DFT results

| Compound | Space group | Case | Method | Remark | Electron band mass [m₀] | lab value |
|---|---|---|---|---|---|---|
| Ba3Be3As2PH3 | R3 | +2.4% biaxial strain in the (10-10) plane | GGA-PBEsol | doubtful | 1.22 | - |
| SrGeSb2O8 | C2/m | - | LAK | - | 0.38 | - |
| Cd2 Mg1 S6 Zn3 | P3m1, No. 156 | +2% (11-20) biaxial strain | GLLB-SC | - | 0.20 | - |
| Br2 P1 | P-1, No. 2 | - | vdW-DF-C09 | - | 0.92 | - |
| Cd1 I2 O2 Pb2 | C2/m, No. 12 | - | vdW-DF-cx | doubtful | 0.39 | - |
| Ba1 Li1 Te3 Y1 | P2_1/m, No. 11 | - | TASK | - | 0.43 | - |
| r-boron nitride | R3m, No. 160 | P = 6 GPa | LDA | - | 0.45 | - |
| zinc blende cadmium telluride | F-43m, No. 216 | - | r²SCAN | - | 0.09 | electron mass 0.096 m_e |
| As1 K3 P2 | C2/c, No. 15 | - | WC | - | 2.06 | - |
| Cs3 Cu1 P1 Rb2 Sb1 | R3m, No. 160 | - | revTPSS | - | 0.22 | - |
| Cu2 S2 Te1 Ti1 | Imm2, No. 44 | - | GGA-PBEsol | doubtful: the gap is so narrow that the bands may be inverted | 3.75 | - |
| C10H22Cl4Se2Sn | C2/c, No. 15 | P = 0.5 GPa | HSE06+D3 | doubtful | 5.64 | - |
| Cu4 Ge1 Mg2 S6 Se2 Si1 | Cm, No. 8 | P = 20 GPa | WC | - | 0.40 | - |
| Ge4H8N2S2 | C2/c | - | r2SCAN+rVV10+SOC | - | 0.61 | - |
| pyrochlore-type indium disilicate | - | P = 5 GPa | r²SCAN | - | 0.31 | - |
| tritin tetroxide | P2_1/c, No. 14 | uniaxial [001] strain of +1.5%, laterally clamped | r2SCAN+rVV10 | - | 0.54 | - |
| zirconium trisulfide | Cmcm, No. 63 | +1% uniaxial deformation along [001] | EV93 | - | 0.83 | - |
| Hg2 Pb2 S3 Te1 | Amm2, No. 38 | - | HSE06 | doubtful | 0.35 | - |
| Al4 Ba1 Pb1 Se4 Te4 | C222, No. 21 | - | r²SCAN | - | 0.98 | - |
| As4 B1 Ga1 In2 | I-42m, No. 121 | - | r²SCAN | doubtful: the gap is so narrow that the bands may be inverted | 0.03 | - |
| MgZn5Se6 | P3m1 | on the lattice of MgZn5S6 | GGA-PBEsol | - | 0.13 | - |
| MgCdZnSe3 | P63mc | - | BLYP | - | 0.11 | - |
| half-Heusler HfPtPb | F-43m, No. 216 | - | GGA-PBEsol | - | 0.71 | - |
| Fe1 Nb2 S6 | Cm, No. 8 | -1.6% uniaxial deformation along [010] | LDA | doubtful | 0.50 | - |